Benchmark for LaRu2Si2 (I4/mmm)

### Lattice constant a
| source | value | notes |
|---|---|---|
| r2SCAN | 4.23 Å | calculated |
| PBE | 4.24 Å | calculated |
| PBEsol | 4.198 Å | calculated |
| expt. | 4.22 Å | diffraction |

### Debye temperature
| source | value | notes |
|---|---|---|
| PET-OMAD-S (machine-learned potential) | 374.3 K | calculated |
| r2SCAN | 414 K | calculated |
| PBEsol | 409.3 K | calculated |
| expt. | 320 K | polycrystal, calorimetric, low-temperature specific heat |

### Band gap
| source | value | notes |
|---|---|---|
| HSE06 | 0.00 eV | calculated |
| PBEsol+U+SOC | 0.00 eV | calculated |
| PBEsol+DMFT | 0.00 eV | calculated |
| LDA | 0.00 eV | calculated |
| PBEsol | 0.00 eV | calculated |
| LDA+U | 0.00 eV | calculated |
| WC+SOC | 0.00 eV | calculated |
| revPBE | 0.00 eV | calculated |
| r2SCAN | 0.00 eV | calculated |
| BLYP | 0.00 eV | calculated |
| PBE | 0.00 eV | calculated |
| PW91 | 0.00 eV | calculated |
| optB88-vdW | 0.00 eV | calculated |
| WC | 0.00 eV | calculated |
| expt. | 0 eV | ThCr2Si2 type, a metal, no gap |

### Lattice constant c
| source | value | notes |
|---|---|---|
| r2SCAN | 9.978 Å | calculated |
| PBEsol | 9.849 Å | calculated |
| PBE | 9.984 Å | calculated |
| expt. | 9.951 Å | diffraction |